First-principles data

PBE gives Al1 As6 In5 (space group P1) a calculated E_gap (HOMO-LUMO) of 0.000 eV.

LDA predicts that the (0001) surface of W4Re (space group R-3m) (9.1 Å film) has a near-Fermi-level density of states (DOS, window half-width ≈ 0.2 eV) of 0.627 states/eV per atom.

PBE predicts that a neutral Sb vacancy defect (v_Sb) in ordered AlSb₀.₂₅As₀.₇₅ (space group P-43m) (supercell of 32 atoms) (remark: doubtful) has a M_tot per cell of 0.989 μ_B.

PBEsol+D3(BJ) predicts that the (100) ordered Cd₀.₅Zn₀.₅O surface (space group Pmn2₁) (t_film = 5.1 Å) has a surface energy σ of 1.44 J/m2.

r²SCAN predicts that ordered TiSi₀.₅Ge₀.₅O₄ (space group Immm) has a crystal density of 4.735 g/cm^3, a mean nearest-neighbour (NN) spacing of 1.842 Å, an a of 5.688 Å, a b lattice parameter of 6.306 Å, a unit-cell parameter c of 6.344 Å and a mean interatomic distance between germanium and its 6 nearest neighbouring atoms of 1.895 Å.

PBEsol gives HfTaC2 (space group P4/mmm) a cell volume per atom of 11.5 Å^3/atom.

LDA gives Mg2 O4 Si1 (space group Fd-3m) a cell volume per atom of 9.2 Å^3/atom. Experiment gives Mg2 O4 Si1 (Fd-3m) a volume of 9.36 Å³/atom (diffraction).

MACE-MPA-0 (machine-learned potential) gives the (110) surface of Nb (space group Im-3m) (18.7 Å film) a surface energy σ of 2.05 J/m2. As measured, Nb (Im-3m) has a mean surface energy of 2.1 J/m² (high temperature, printed temperature unit doubtful).

PBE predicts that ordered Al₀.₂In₀.₄Ga₀.₄P (space group I-4m2) has a C33 of 108.6 GPa, a C44 of 51.14 GPa, a highest Γ-point phonon frequency of the simulation cell of 422.2 cm⁻¹ and a mixing energy relative to In₃Ga₂P₅ and Al₃Ga₂P₅ in the I-4m2 structure of 7.739 meV per atom.

r²SCAN predicts that a P substitutional on O (P_O) (site 1 of 4) in ordered YTa₀.₅Nb₀.₅O₄ (space group C2) (substituted fraction x = 1/16) has an a of 7.202 Å, a b lattice parameter of 11.21 Å, a unit-cell parameter c of 5.152 Å, an average nearest-neighbor distance at the doped site of 2.417 Å and a volume change per atom of 7.074 %.

HSE06@PBE gives a nanosheet of orthorhombic Bi₂Se₃ (space group Pnma) (1L) an electron affinity χ of 4.24 eV.

PBE gives the (001) C3 Hf2 Zr1 surface (space group Immm) (t_film = 14.7 Å) (remark: doubtful: it includes the strain energy of another functional's geometry) a surface energy σ of 3.66 J/m2.

RPBE gives the (111) surface of Ni3Si (space group Pm-3m) (4.0 Å film) a near-Fermi-level density of states (DOS, window half-width ≈ 0.2 eV) of 1.127 states/eV per atom.

PBEsol predicts that a nanosheet of 1T-HfS₂ (1L) has a calculated energy band gap of 1.12 eV. As measured, bulk HfS2 (P-3m1) has a band gap of 1.96 eV (indirect).

PBE0@PBE gives a (111) slab of cubic diamond (C) (slab thickness 10.3 Å, H-passivated) a calculated lowest direct bandgap of 4.077 eV. Experiment gives bulk C (diamond, Fd-3m) a smallest direct gap of 7.3 eV (Γ25'v to Γ15c).

revPBE+D3(BJ) gives the (100) Cu2 Pb1 S4 Zn1 surface (space group I-4) (t_film = 11.1 Å) (remark: doubtful: it includes the strain energy of another functional's geometry) a surface energy σ of 0.93 J/m2.

PBEsol predicts that the (001) Mg1 O3 Si1 surface (space group C2/m) (t_film = 11.0 Å) has a surface energy σ of 1.58 J/m2.

HSE06@PBE gives the (010) surface of Ga3PAs2 (space group Imm2) (17.8 Å film) an electron affinity χ of 3.84 eV.

PBEsol gives a Sb substitutional on Ge (Sb_Ge) (next to 1 Ge and 3 Si) in ordered Sn₀.₃₇₅Si₀.₁₂₅Ge₀.₅ (space group P3m1) (6.25% Sb doping) an a of 4.249 Å, a unit-cell parameter c of 13.84 Å, a mean distance between the dopant and its 4 nearest neighbours of 2.690 Å and a volume change per atom of 1.667 %.

PBE gives the neutral F interstitial (Fᵢ) in ordered Ba₀.₅Ca₀.₅Ga₂P₂ (space group P-3m1) (30 atoms per supercell, pure elements as reference) a defect formation enthalpy ΔH_f of -3.25 eV.

PBE gives the (010) C1 Hf1 N2 Zr2 surface (space group Imm2) (t_film = 6.9 Å) a mean nearest-neighbour (NN) spacing of 2.243 Å, a vertical distance between the film's topmost and bottommost nuclei of 4.720 Å and a shortest interatomic contact of 2.167 Å.

LDA gives the (10-10) surface of FeBC (space group P63mc) (4.7 Å film) a near-Fermi-level density of states (DOS, window half-width ≈ 0.2 eV) of 0.589 states/eV per atom, a spin polarization around the Fermi energy of -36.75 % and a max. atomic spin moment m_s of 2.333 μ_B.

SevenNet-l3i5+D3(BJ) (machine-learned potential) predicts that a sheet of BiSb3Se3Te3 (space group Cm) (2 layers) has a cleavage energy E_cl of 0.41 J/m2.

optB88-vdW predicts that a (001)-cut slab of C2 Hf3 N1 (~14 Å thick, outermost C replaced by B) has a near-Fermi-level density of states (DOS, window half-width ≈ 0.2 eV) of 0.318 states/eV per atom.

r2SCAN+D3(BJ)-ATM gives ordered Al₁.₅Ga₀.₅NP (space group P3m1) (remark: doubtful: the cell and its end members may not have kept one structure) a mixing energy relative to Al₂NP and Ga₂NP in the P3m1 structure of 33.30 meV per atom.

PBE predicts that scheelite-type HfGeO₄ (remark: doubtful: it includes the strain energy of another functional's geometry) has an E_f of -2.65 eV atom⁻¹.

PBE+D4 predicts that the (100) epsilon-Cu₃Sb surface (space group Pmmn) (t_film = 8.6 Å) has a work function of 4.33 eV.

PBE predicts that Mn3 Sn1 (space group P6₃/mmc) has an E_f of 0.13 eV atom⁻¹.

PET-MAD-S 1.6 (machine-learned potential) predicts that Na1 Th1 (space group Cmmm) (remark: doubtful: the cell and its end members may not have kept one structure) has an enthalpy of mixing ΔH_mix with respect to pure Fm-3m thorium and Fm-3m sodium of 281.5 meV per atom.

PET-OMAD-S (machine-learned potential) predicts that the (10-10) surface of delta′-NbN (space group P63/mmc) (7.7 Å film) has a surface energy σ of 1.91 J/m2.

PET-MAD-S 1.6 (machine-learned potential) gives ordered Ag₅PS₄I₀.₅Cl₁.₅ (space group Cm) a transverse sound velocity v_t of the polycrystalline aggregate of 1.387 km s⁻¹ and a Debye temperature Θ_D from the average sound velocity of 166.6 K.

PBEsol predicts that a neutral Si vacancy defect (v_Si) (10-fold site) in Co1 Ni1 Si4 (space group R-3m) (24 atoms per supercell, pure elements as reference) has a defect formation enthalpy ΔH_f of 2.48 eV.